Computed values

r2SCAN gives rock-salt SrS (No. 225) a volume of 27.6 Å³/atom. Measurements on SrS (Fm-3m) find a volume of 27.27 Å³/atom (diffraction).
HSE06 predicts that ordered Mg$_{0.5}$Hg$_{0.5}$S (No. 166) has a volume of 24.4 Å³/atom.
r2SCAN predicts that V9MoW (Cm) has a volume of 13.7 Å³/atom.
PBEsol predicts that MgCd2SSe2 (Cmc21) has a volume of 26.2 Å³/atom.
PBEsol gives Au3 Cu1 Mg4 (No. 166) a volume of 16.8 Å³/atom.
PBEsol predicts that Ge2 P3 Sb1 Zn2 (No. 5) has a volume of 21.5 Å³/atom.
PBEsol gives Ba4 Ca1 Zn1 (No. 123) a volume of 46.1 Å³/atom.
PBEsol gives Al1 Ga1 In2 O6 (No. 148) a volume of 10.5 Å³/atom.
r2SCAN gives N5 Ti2 V2 Zr1 (No. 139) a volume of 9.8 Å³/atom.
PBEsol predicts that Bi1 Ge2 Sb1 Te6 (No. 8) has a volume of 29.4 Å³/atom.
r2SCAN gives Cd4 Mg1 S3 Te2 (No. 119) a volume of 28.7 Å³/atom.
HISS gives Bi2 La5 Te4 Y1 (No. 5) a volume of 33.9 Å³/atom.